First-principles data

r2SCAN predicts that Li2NaP (space group #225) has a mean electron mass of 0.32 m_e.
Experiment gives NbB2 (P6/mmm) a resistivity of 32 μΩ cm (AlB2 type, 298 K), a resistivity of 12 μΩ cm (298 K, probably sintered sample) and an electron–phonon coupling constant of 0.36 (polycrystal, by McMillan's formula, McMillan formula from calorimetric Tc and Debye temperature). r2SCAN predicts that hexagonal niobium diboride has a resistivity from phonons at 300 K (in the basal plane) of 9.846 μΩ cm, a resistivity from phonons at 300 K (along c) of 9.796 μΩ cm, an electron-phonon coupling constant λ of 0.800 and an electrons' mean free path at 300 K of 6.716 nm.
When NiSi2 (Fm-3m) is measured, the volume is 13.17 Å³/atom (diffraction). r2SCAN gives CaF2-type nickel disilicide a volume of 13.0 Å³/atom.
As measured, K (Im-3m) at ambient pressure has an electron–phonon coupling constant of 0.13 (empirical, from tunnelling, Tc and specific heat). PBEsol gives K (space group Im-3m) (at 3 GPa) (remark: doubtful) an electron-phonon coupling constant λ of 0.034 and an electrons' mean free path at 300 K of 158.4 nm.
PBE predicts that C15 W2Zr (under biaxial strain of +1% in the (110) plane) has a density of states within about 0.2 eV of the Fermi level of 0.461 states/eV per atom.
PBEsol predicts that γ-TiAl (space group P4/mmm) has a volume of 15.8 Å³/atom.
PBE gives hexagonal osmium diboride (remark: without LO-TO splitting) a top optical phonon of 712 cm-1.
LAK gives Ru2YSi2 (space group #139) an energy of formation of -0.95 eV/atom.
PBEsol gives CsMgF3 (space group Pm-3m) an energy of formation of -3.20 eV/atom.
PBEsol gives SnInAuPd2 (space group #156) a resistivity times mean free path, ρλ (in the basal plane) of 9.970 10⁻¹⁶ Ω m², a resistivity times mean free path, ρλ (along c) of 15.76 10⁻¹⁶ Ω m², a Poisson's ratio (Hill average) of 0.378, a longitudinal speed of sound in a polycrystal of 3.915 km/s, a transverse speed of sound in a polycrystal of 1.734 km/s and an elastic Debye temperature of 218.6 K.
PET-OMat-S+D3(BJ) (machine-learned potential) predicts that 2H-SnS2 (space group P-3m1) (+1% biaxial strain in the (0001) plane, other dimensions held) has a lowest optical phonon at the zone centre (negative if imaginary) of 196.4 cm⁻¹.
PBEsol gives ZnSnSe2 (space group #115) a volume of 28.8 Å³/atom.
When Y2O3 (cubic, Ia-3) is measured, the band gap is 5.6 eV. PBEsol gives A-type Y2O3 (space group P-3m1) a calculated smallest direct gap of 4.532 eV.
Experimentally, TiH2 (Fm-3m) has a resistivity of 71 μΩ cm (polycrystal, 298 K, AC impedance at 10 Hz). PBEsol predicts that tetragonal titanium dihydride has a resistivity from phonons at 300 K (in the basal plane) of 24.20 μΩ cm, a resistivity from phonons at 300 K (along c) of 22.27 μΩ cm, an electron-phonon coupling constant λ of 0.249 and an electrons' mean free path at 300 K of 7.397 nm.
LDA gives MoVHfC2 (space group #160) (remark: doubtful: it includes the strain energy of another functional's geometry) an energy of formation of -0.50 eV/atom.
As measured, SnNa (I41/acd) has a volume of 29.73 Å³/atom (diffraction). r2SCAN gives SnNa (space group #123) a volume of 25.4 Å³/atom.
In experiments on BP (F-43m), the Debye temperature is 985 K. PET-OMAD-S (machine-learned potential) predicts that zinc-blende BP (space group F-43m) has a longitudinal speed of sound in a polycrystal of 10.60 km/s, a transverse speed of sound in a polycrystal of 6.676 km/s and an elastic Debye temperature of 968.3 K.
PBEsol predicts that In2PSb (space group R-3m) has an elastic Debye temperature of 212.5 K.
r2SCAN predicts that Ni3Sn2Te2 (space group R-3m) has a calculated band gap of 0.00 eV.
As measured, LaC2 (I4/mmm) has a volume of 16.95 Å³/atom (diffraction). PBEsol predicts that tetragonal lanthanum carbide has a volume of 16.5 Å³/atom.
PBEsol predicts that Na3As-type trilithium phosphide has a hole mass (harmonic mean over directions) of 0.653 m_e, a shear modulus (Hill average) of 35.94 GPa, a Young's modulus (Hill average) of 83.70 GPa, an elastic constant C11 of 103.5 GPa and an elastic constant C12 of 22.43 GPa.
PBEsol gives TaZrC2 (space group #123) a lattice constant a of 3.221 Å, a lattice constant c of 4.530 Å, a density of 10.47 g/cm³ and a mean distance to the nearest neighbour of 2.265 Å.
HSE06@PBE gives Zn2MgSSe2 (space group #119) a calculated smallest direct gap of 2.971 eV.
PBEsol predicts that Cd3CaO4 (space group #221) has a shear modulus (Hill average) of 58.48 GPa, a Young's modulus (Hill average) of 153.5 GPa, a highest zone-centre vibration of the computed cell of 390.1 cm⁻¹, an energy of mixing from CdO and CaO in the Fm-3m structure of -14.49 meV/atom, a Poisson's ratio (Hill average) of 0.313 and a longitudinal speed of sound in a polycrystal of 5.550 km/s.